First-principles data

La3MnN5 (I4/mcm); PBE; largest atom-resolved magnetic moment 0.53 Bohr magnetons; magnetization 0.07 T; Fermi-level spin polarization magnitude 69 %; lowest energy among non-FM spin configurations, referenced to FM 10 meV per magnetic atom
Co1 Cu1 La1 O5 Sr1 (P4mm); r²SCAN; largest atom-resolved magnetic moment 2.55 Bohr magnetons; magnetization 0.00 T; lowest energy among non-FM spin configurations, referenced to FM -168 meV per magnetic atom
Pa3UN6 (R3); PBE; largest atom-resolved magnetic moment 1.37 Bohr magnetons; magnetization 0.23 T; Fermi-level spin polarization magnitude 93 %; lowest energy among non-FM spin configurations, referenced to FM 30 meV per magnetic atom
Gd3 Ge3 Ru2 (Cmcm); r²SCAN (remark: the magnetic order is undecided); largest atom-resolved magnetic moment 7.11 Bohr magnetons; magnetization 1.52 T; Fermi-level spin polarization magnitude 6 %; lowest energy among non-FM spin configurations, referenced to FM -4 meV per magnetic atom
H5 Ni1 Sr2 (I4mm); r²SCAN; largest atom-resolved magnetic moment 0.68 Bohr magnetons; magnetization 0.00 T; lowest energy among non-FM spin configurations, referenced to FM -53 meV per magnetic atom
Ba2EuSbO6 (I4/m); r2SCAN+rVV10; largest atom-resolved magnetic moment 5.90 Bohr magnetons; magnetization 0.46 T; lowest energy among non-FM spin configurations, referenced to FM 2 meV per magnetic atom
Mn4 Nd6 O7 P4 (P-4m2); r²SCAN (remark: 4f moments left out); largest atom-resolved magnetic moment 3.66 Bohr magnetons; magnetization 0.00 T; lowest energy among non-FM spin configurations, referenced to FM -515 meV per magnetic atom
K3Na4Fe2S6 (C2/m); r²SCAN; largest atom-resolved magnetic moment 3.55 Bohr magnetons; magnetization 0.00 T; lowest energy among non-FM spin configurations, referenced to FM -5 meV per magnetic atom
perovskite YTiO₃ (Pnma); r2SCAN+U; largest atom-resolved magnetic moment 0.68 Bohr magnetons; magnetization 0.20 T; lowest energy among non-FM spin configurations, referenced to FM 5 meV per magnetic atom; vs experiment: ordered moment 0.77 μB (powder, for Ti, low temperature, neutron diffraction), net moment 0.168 μB/atom (in a field of 7 T along the easy axis, at 5 K, by SQUID magnetometry, on a single crystal)
BaMnO3 (P63cm); r2SCAN+U; largest atom-resolved magnetic moment 2.54 Bohr magnetons; magnetization 0.00 T; lowest energy among non-FM spin configurations, referenced to FM -99 meV per magnetic atom; vs experiment: ordered moment 1.31 μB (for Mn, at 1.7 K, by neutron diffraction, on a powder)
C3 Ru1 Ti3 (P4/mmm); r²SCAN; largest atom-resolved magnetic moment 0.50 Bohr magnetons; magnetization 0.00 T; Fermi-level spin polarization magnitude 0.0 %; lowest energy among non-FM spin configurations, referenced to FM -5 meV per magnetic atom
Mn2CoGa (P4122); r²SCAN; largest atom-resolved magnetic moment 3.51 Bohr magnetons; magnetization 0.00 T; Fermi-level spin polarization magnitude 0.0 %; lowest energy among non-FM spin configurations, referenced to FM -122 meV per magnetic atom; vs experiment: Mn2CoGa (F-43m): saturation moment per atom 0.525 μB (5 K, magnetometry)
Br3 Cr1 Te1 V1 (Ima2); r2SCAN+U+rVV10 (remark: the magnetic order is undecided); largest atom-resolved magnetic moment 3.24 Bohr magnetons; magnetization 0.00 T; lowest energy among non-FM spin configurations, referenced to FM -1 meV per magnetic atom
Gd1 In1 S4 Sr2 (I4/mmm); PBE; largest atom-resolved magnetic moment 6.80 Bohr magnetons; magnetization 0.00 T; Fermi-level spin polarization magnitude 0.0 %; lowest energy among non-FM spin configurations, referenced to FM -1 meV per magnetic atom
Mg2 Ni9 Y1 (R-3m); r²SCAN; largest atom-resolved magnetic moment 0.44 Bohr magnetons; magnetization 0.24 T; Fermi-level spin polarization magnitude 49 %
Mn1 O2 (I-4); r2SCAN+U; largest atom-resolved magnetic moment 3.32 Bohr magnetons; magnetization 0.81 T; lowest energy among non-FM spin configurations, referenced to FM 2 meV per magnetic atom; vs experiment: Mn1 O2 (P42/mnm): ordered moment 2.34 μB (for Mn)